{"formula": "potassium dititanate", "sg": "C2/m, no. 12", "xc": "r2SCAN+rVV10", "volume [Å³/atom]": 15.3}
{"formula": "AlNi15TlSi7O32", "sg": "Cm, no. 8", "xc": "B3LYP", "volume [Å³/atom]": 9.8}
{"formula": "AlScN2", "sg": "P3m1, no. 156", "xc": "r²SCAN", "volume [Å³/atom]": 11.3}
{"formula": "SiC", "sg": "P6cc", "xc": "HSE", "volume [Å³/atom]": 12.7, "experimental value": "SiC (R3m): volume 10.36 Å³/atom (diffraction)"}